Computed values

Crystal & Space group & System & Theory & Remark & Result & observed \\
\hline
K2Be3S4 & P-4m2 & - & r2SCAN & - & net moment 0.00 μB/atom & - \\
defect chalcopyrite ZnGa2S4 & I-4 & - & r2SCAN+rVV10 & - & density 3.84 g/cm³; cohesive energy 3.76 eV/atom & density 3.8 g/cm³ (defect chalcopyrite, structure uncertain) \\
EuCuTeF & #129 & - & r2SCAN & - & energy of formation -2.06 eV/atom & - \\
AcPd$_2$ & #139 & - & r2SCAN & - & energy of formation -0.82 eV/atom & - \\
Si: the Si(001) surface with 1 B, 1 Cl and 3 H added, and 1 Si removed, structure b30f52 & - & - & r2SCAN & - & energy from the start -0.47 eV & - \\
PdPb$_3$ & #64 & - & r2SCAN+rVV10 & - & density 11.83 g/cm³; energy above competing phases 0 meV/atom; cohesive energy 3.61 eV/atom; states at Fermi level 0.43 per eV per atom & - \\
Sr$_2$MnFeO$_6$ & #156 & - & r2SCAN+U & - & density 5.35 g/cm³; energy above competing phases 25 meV/atom & - \\
PaGeSe & #139 & - & r2SCAN+rVV10 & the magnetic order is undecided & largest atomic moment 0.22 μB; magnetisation 0.05 T; size of the spin polarisation at Fermi level 32 %; lead of parallel spins over the best other order 1 meV per magnetic atom & - \\
LuSi & Cmcm & (111) surface & PBE & - & work function 3.84 eV & - \\
NaBaVO4 & P3m1 & - & r2SCAN & - & volume 15.3 Å³/atom & - \\
LiInMo2O8 & C2/c & - & PBEsol & - & density 5.35 g/cm³ & LiInMo2O8 (phase not stated): density 4.21 g/cm³ (single crystal) \\
10 µm, 6×10¹⁵ cm⁻³ doped 2H-GaP drift layer & - & - & VASP (PBE) & - & breakdown voltage 149 V; peak field at breakdown 0.535 MV/cm; field at which electrons ionise 10⁴ times per cm 0.543 MV/cm; electrons' drift velocity at breakdown 0.621 10⁷ cm/s & - \\
Tl$_4$Al$_2$O$_5$ & #5 & - & HSE06 & - & calculated least direct gap 2.24 eV; density 7.71 g/cm³; energy above competing phases 33 meV/atom & - \\
MeNHSiH3 (T = 250 °C) & - & - & PySCF (B3LYP, small basis) & - & saddle energy on oxide 0.45 eV; reaction energy on oxide -0.52 eV; log10 of the exposure that coats the hole, in Pa·s 6.07 & - \\
K$_3$ZnH$_5$ & #140 & - & r2SCAN & - & volume 17.2 Å³/atom & volume 17.83 Å³/atom (diffraction) \\
Ac2RuIn & Pmmn & - & r2SCAN & - & density 8.92 g/cm³; cohesive energy 4.27 eV/atom; states at Fermi level 0.81 per eV per atom & - \\
GaAs grown at 1000 °C (anion share 0.6) with Zn at a doping level of 10^19.6 cm⁻³ & - & - & HSE (33% exact exchange) defect energies in mass action & - & log10 of the solubility per cm³ 20.30; supersaturation -0.379 eV & - \\
NdIrSi$_3$H & #8 & - & r2SCAN & - & density 7.52 g/cm³; states at Fermi level 0.221 per eV per atom & - \\
ZnNiF$_6$ & #102 & - & r2SCAN+rVV10 & - & net moment 0.00 μB/atom & - \\
lithium chloride & #129 & - & optB86b-vdW & - & volume 19.0 Å³/atom & LiCl (Fm-3m): volume 17.00 Å³/atom (diffraction) \\
CsNiAs & #62 & - & r2SCAN & the magnetic order is undecided & largest atomic moment 0.41 μB; magnetisation 0.00 T; size of the spin polarisation at Fermi level 0.0 %; lead of parallel spins over the best other order -1 meV per magnetic atom & - \\
ScMg$_3$ & #194 & - & r2SCAN & - & density 2.14 g/cm³; energy above competing phases -8 meV/atom; cohesive energy 2.32 eV/atom; states at Fermi level 0.94 per eV per atom & - \\
RaSeS & P-1 & - & r2SCAN+rVV10 & - & net moment 0.00 μB/atom & - \\
ordered Cs$_{0.8}$Rb$_{0.2}$F & #87 & - & r2SCAN & - & hole self-trapping energy 1.06 eV; depth of the self-trapped hole's level 4.10 eV & - \\
B2 CoGa & Pm-3m & - & r2SCAN & - & volume 11.7 Å³/atom & volume 11.92 Å³/atom (diffraction) \\
CuGeP$_2$ (001) & #122 & - & r2SCAN & - & surface energy 0.84 J/m2 & - \\
lorandite (TlAsS$_2$) & - & - & r2SCAN+rVV10 & - & net moment 0.00 μB/atom & - \\
lithium nitride & #221 & - & r2SCAN+rVV10 & - & calculated least direct gap 1.98 eV & - \\
Ti5Te2S2 & C2/m & - & r2SCAN+rVV10 & - & volume 18.7 Å³/atom & - \\
ordered K$_{0.5}$Li$_{0.5}$O & #67 & - & r2SCAN+rVV10 & - & net moment 0.00 μB/atom & - \\
CsInSiO$_4$ & #44 & - & r2SCAN+rVV10 & - & density 4.41 g/cm³; energy above competing phases 67 meV/atom; cohesive energy 5.21 eV/atom & - \\
20 µm thick 3C-BN layer doped at 2 × 10¹⁵ cm⁻³ & - & - & VASP (mBJ) & an upper limit & log10 of the tunnelling current at breakdown -20 A/cm² & - \\